In the lab, bulk TaYN2O (alloy, Pnma) shows a band gap of 2.1 eV (diffuse reflectance). At the HSE06 level, the (110) TaYN2O surface (No. 26) (slab thickness = 9.4 Å) shows a calculated band gap of 3.6 eV.

Experiment gives bulk AgLa (Pm-3m) a band gap of 0 eV (a metal, no gap). According to WC, the (110) CsCl-type AgLa surface (slab thickness = 10.6 Å) has a calculated band gap of 0.0 eV.

According to HSE06, Sn4Ir4Ca3 (No. 217) has a calculated band gap of 0.0 eV.

At the HSE06 level, the (110) surface of YSc4 (I4/m) (20.7 Å film) shows a calculated band gap of 0.0 eV.